W₃Al (Pm3̄n, #223) by r²SCAN → E_f -0.1 eV/atom
NaGaSiO₄ (I4̄, #82) by HSE06 → E_f -2.4 eV/atom
Cs₃ZnF₆ (P1̄, #2) by vdW-DF-C09 → E_f -2.7 eV/atom
Sn₂S₂SeTe (P3m1, #156) by vdW-DF-cx → E_f -0.4 eV/atom
RePt₈ (I4/mmm, #139) by PET-OMat-S (machine-learned potential) → E_f -0.1 eV/atom
WRu₂Si (P4/mmm, #123) by HSE06 (remark: doubtful: it includes the strain energy of another functional's geometry) → E_f -0.5 eV/atom
B2 IrAl (Pm3̄m, #221) by PBEsol → E_f -0.9 eV/atom [experiment: formation enthalpy = -185 kJ/mol, or -0.961 eV per atom (give or take 0.018, by direct synthesis calorimetry)]
Sc₅AlN₆ (Pmmm, #47) by AM05 (remark: doubtful: it includes the strain energy of another functional's geometry) → E_f -2.0 eV/atom
BaB₂PbO₆ (R3̄, #148) by PBEsol → E_f -2.2 eV/atom
Cd4SSe2Te (Pmm2) by r²SCAN+rVV10 (remark: doubtful: it includes the strain energy of another functional's geometry) → E_f -0.7 eV/atom
BaSrMg₄ (F4̄3m, #216) by WC → E_f -0.2 eV/atom
Pb3Zn2Se5 (C2/m) by PBEsol → E_f -0.4 eV/atom
SrRuRhAs₂ (I4̄m2, #119) by PBEsol → E_f -0.8 eV/atom
SrCaPd₂Si₂ (P4mm, #99) by r²SCAN → E_f -0.7 eV/atom
NbS2 (P63/mmc) by r²SCAN+rVV10 (remark: doubtful: it includes the strain energy of another functional's geometry) → E_f -1.3 eV/atom [experiment: NbS2 (phase not stated): formation enthalpy = -356 kJ/mol (298.15 K)]
TiCoPtAl (I4̄m2, #119) by r²SCAN → E_f -0.8 eV/atom